compound	symmetry	expt.	theory	remark	result
high-pressure (VO)₂P₂O₇	-	-	r²SCAN+U	-	largest local moment 0.73 Bohr magnetons; saturation magnetization 0.00 T; energy of the lowest non-ferromagnetic order relative to the ferromagnetic state -5 meV per magnetic atom
Al1 Mn3	#139	-	DFT-r2SCAN	-	largest local moment 3.61 Bohr magnetons; saturation magnetization 0.44 T; absolute value of the spin polarization at E_F 79 %; energy of the lowest non-ferromagnetic order relative to the ferromagnetic state -146 meV per magnetic atom
Al1 Mg6 O8	#225	-	DFT-r2SCAN	the magnetic order is undecided	largest local moment 0.13 Bohr magnetons; saturation magnetization 0.08 T; absolute value of the spin polarization at E_F 74 %; energy of the lowest non-ferromagnetic order relative to the ferromagnetic state 2 meV per magnetic atom
As1 Cr1 Ge10 Ru12	#143	-	DFT-r2SCAN	the magnetic order is undecided	largest local moment 2.73 Bohr magnetons; saturation magnetization 0.10 T; energy of the lowest non-ferromagnetic order relative to the ferromagnetic state 1 meV per magnetic atom
HfCoH2	Pnma	-	DFT-r2SCAN	-	largest local moment 1.10 Bohr magnetons; saturation magnetization 0.32 T; absolute value of the spin polarization at E_F 75 %; energy of the lowest non-ferromagnetic order relative to the ferromagnetic state 26.5 meV per magnetic atom
Ba2 Ga1 Rh1	#160	-	r²SCAN+rVV10	the magnetic order is undecided	largest local moment 0.03 Bohr magnetons; saturation magnetization 0.03 T; absolute value of the spin polarization at E_F 7 %
K1 N16 Si8 Ta4	#187	-	DFT-r2SCAN	-	largest local moment 0.18 Bohr magnetons; saturation magnetization 0.00 T; energy of the lowest non-ferromagnetic order relative to the ferromagnetic state -11 meV per magnetic atom
Co1 Li5 N3	#59	-	DFT-r2SCAN	-	largest local moment 2.50 Bohr magnetons; saturation magnetization 0.00 T; energy of the lowest non-ferromagnetic order relative to the ferromagnetic state -257 meV per magnetic atom
Mn8Si	Fmm2	-	DFT-r2SCAN	-	largest local moment 3.62 Bohr magnetons; saturation magnetization 0.51 T; absolute value of the spin polarization at E_F 1 %
Bi4 Fe1 Ga3 O12	#161	-	r²SCAN+U	the magnetic order is undecided	largest local moment 3.95 Bohr magnetons; saturation magnetization 0.00 T; energy of the lowest non-ferromagnetic order relative to the ferromagnetic state 0.0 meV per magnetic atom
Co1 Ga1 Mn2	#129	Co1 Ga1 Mn2 (F-43m): saturation moment per atom = 0.5125 μB (polycrystal, 5 K, SQUID VSM magnetisation)	DFT-r2SCAN	-	largest local moment 3.59 Bohr magnetons; saturation magnetization 0.27 T; absolute value of the spin polarization at E_F 47 %; energy of the lowest non-ferromagnetic order relative to the ferromagnetic state -206 meV per magnetic atom
Nb1 O4 W1	#60	-	r²SCANh	the magnetic order is undecided	largest local moment 0.53 Bohr magnetons; saturation magnetization 0.00 T
Ag1 Hg2 Zr3	#65	-	DFT-r2SCAN	-	largest local moment 0.48 Bohr magnetons; saturation magnetization 0.00 T; absolute value of the spin polarization at E_F 0.00 %; energy of the lowest non-ferromagnetic order relative to the ferromagnetic state -9 meV per magnetic atom
Ge1 Mg2 Mn1 O6	#148	-	r²SCAN+U	the magnetic order is undecided	largest local moment 2.63 Bohr magnetons; saturation magnetization 0.36 T; energy of the lowest non-ferromagnetic order relative to the ferromagnetic state 0.0 meV per magnetic atom
La3NiBi	Pnma	-	DFT-r2SCAN	the magnetic order is undecided	largest local moment 0.08 Bohr magnetons; saturation magnetization 0.07 T; absolute value of the spin polarization at E_F 13 %
Ca1 Cr1 Nb1 O6 Y1	#7	-	DFT-r2SCAN	-	largest local moment 2.42 Bohr magnetons; saturation magnetization 0.00 T; energy of the lowest non-ferromagnetic order relative to the ferromagnetic state -32 meV per magnetic atom
Al13 O20	#12	-	DFT-r2SCAN	the magnetic order is undecided	largest local moment 0.24 Bohr magnetons; saturation magnetization 0.04 T; absolute value of the spin polarization at E_F 100 %; energy of the lowest non-ferromagnetic order relative to the ferromagnetic state 0.0 meV per magnetic atom
Fe1 O6 Sr2 Ti1	#166	-	r²SCAN+U	-	largest local moment 3.47 Bohr magnetons; saturation magnetization 0.40 T; absolute value of the spin polarization at E_F 17 %; energy of the lowest non-ferromagnetic order relative to the ferromagnetic state 2 meV per magnetic atom
Cr3 Fe2 O12	#148	-	r²SCAN+U	-	largest local moment 3.98 Bohr magnetons; saturation magnetization 0.00 T; energy of the lowest non-ferromagnetic order relative to the ferromagnetic state -8 meV per magnetic atom
Ag1 As2 Cr2 S4	#164	-	DFT-r2SCAN	the magnetic order is undecided	largest local moment 2.74 Bohr magnetons; saturation magnetization 0.39 T; absolute value of the spin polarization at E_F 68 %; energy of the lowest non-ferromagnetic order relative to the ferromagnetic state 0.0 meV per magnetic atom
Cu1 Ge8 N16 Zn7	#1	-	DFT-r2SCAN	the magnetic order is undecided	largest local moment 0.55 Bohr magnetons; saturation magnetization 0.03 T; energy of the lowest non-ferromagnetic order relative to the ferromagnetic state 0.0 meV per magnetic atom
Cs1 Rb3	#194	-	DFT-r2SCAN	the magnetic order is undecided	largest local moment 0.09 Bohr magnetons; saturation magnetization 0.01 T; absolute value of the spin polarization at E_F 22 %
MnCo5Pt4	Cmcm	-	DFT-r2SCAN	-	largest local moment 3.76 Bohr magnetons; saturation magnetization 1.33 T; absolute value of the spin polarization at E_F 49 %; energy of the lowest non-ferromagnetic order relative to the ferromagnetic state 71 meV per magnetic atom
As2 Co1 O6	#162	ordered moment = 2.66 μB (for Co, low-temperature neutron powder diffraction)	r²SCAN+U	-	largest local moment 2.67 Bohr magnetons; saturation magnetization 0.00 T; energy of the lowest non-ferromagnetic order relative to the ferromagnetic state -7 meV per magnetic atom
La8 O24 Ru4 Sc1 Ti3	#2	-	DFT-r2SCAN	-	largest local moment 0.32 Bohr magnetons; saturation magnetization 0.02 T; absolute value of the spin polarization at E_F 93 %; energy of the lowest non-ferromagnetic order relative to the ferromagnetic state 9 meV per magnetic atom
Fe1 Se16 W7	#187	-	DFT-r2SCAN	the magnetic order is undecided	largest local moment 2.69 Bohr magnetons; saturation magnetization 0.04 T; absolute value of the spin polarization at E_F 100 %; energy of the lowest non-ferromagnetic order relative to the ferromagnetic state 0.0 meV per magnetic atom
Mn5 Pt6 Sb5	#82	-	DFT-r2SCAN	-	largest local moment 4.26 Bohr magnetons; saturation magnetization 0.84 T; absolute value of the spin polarization at E_F 3 %; energy of the lowest non-ferromagnetic order relative to the ferromagnetic state 59 meV per magnetic atom
Fe3 Mn1 N4	#160	-	DFT-r2SCAN	-	largest local moment 3.13 Bohr magnetons; saturation magnetization 0.00 T; absolute value of the spin polarization at E_F 0.00 %
Ba3(O2)4	P-1	-	r²SCAN+rVV10	-	largest local moment 0.54 Bohr magnetons; saturation magnetization 0.00 T; energy of the lowest non-ferromagnetic order relative to the ferromagnetic state -2.1 meV per magnetic atom
VRu3	R-3m	-	DFT-r2SCAN	the magnetic order is undecided	largest local moment 0.57 Bohr magnetons; saturation magnetization 0.14 T; absolute value of the spin polarization at E_F 7 %; energy of the lowest non-ferromagnetic order relative to the ferromagnetic state 0.0 meV per magnetic atom
Fe1 Ir2 Ti1	#225	-	DFT-r2SCAN	-	largest local moment 3.35 Bohr magnetons; saturation magnetization 0.88 T; absolute value of the spin polarization at E_F 58 %
Bi1 Mo2 O10	#11	-	r²SCAN+rVV10	the magnetic order is undecided	largest local moment 0.30 Bohr magnetons; saturation magnetization 0.06 T; energy of the lowest non-ferromagnetic order relative to the ferromagnetic state 0.0 meV per magnetic atom